[DFT-PBEsol] tetragonal Pb2ZrTiO6 (space group P4mm, tetragonal): static dielectric constant κ = 128.0; vs measured: PbZr0.5Ti0.5O3 (tetragonal perovskite, mainly c-axis oriented, slight rhombohedral content, P4mm): static permittivity = 250 (film, along c, 300 K, LCR meter)
[PBE+U] Na3BiCo2O6 (space group C2/m): theoretical k-mesh bandgap (can be wider than the actual bandgap, values under 0.1 eV given as 0) = 0.54 eV
[HSE06@PBE] monoclinic AlBN2 (space group Cm, monoclinic), (001) plane strained biaxially by -0.5%: theoretical lowest direct bandgap = 4.059 eV
[vdW-DF-cx] tetragonal PdAs2 (space group I4/mmm, tetragonal), (001) plane strained biaxially by +1.2%: density of electronic states g(E) within roughly 0.2 eV on either side of the Fermi level = 0.421 states/eV per atom, ⟨vF⟩ = 7.820 10⁵ m/s, energy relative to the unstrained structure = 1.815 meV per atom, ⟨σ∥⟩ (tension positive) = 1.407 GPa
[DFT-r2SCAN] monoclinic PdCu5Sn2 (space group Pm, monoclinic), +1% axial strain in the [100] direction: largest Cu–ligand distance in the first coordination shell = 2.985 Å, mean transverse strain ε_trans = -0.342 %
[MACE-MPA-0 (machine-learned potential)] orthorhombic Zr3N2O3 (space group Cmcm, orthorhombic), under 6 GPa pressure: average volume per atom = 14.3 Å3/atom
[DFT-PBEsol] ScTaO4 (space group Cmc21): formation energy = -3.15 eV per atom
[MEAM (force field)] hcp Fe (space group P63/mmc), +1% biaxial strain in the (0001) plane: energy relative to the unstrained structure = 2.007 meV per atom, ⟨σ∥⟩ (tension positive) = 2.642 GPa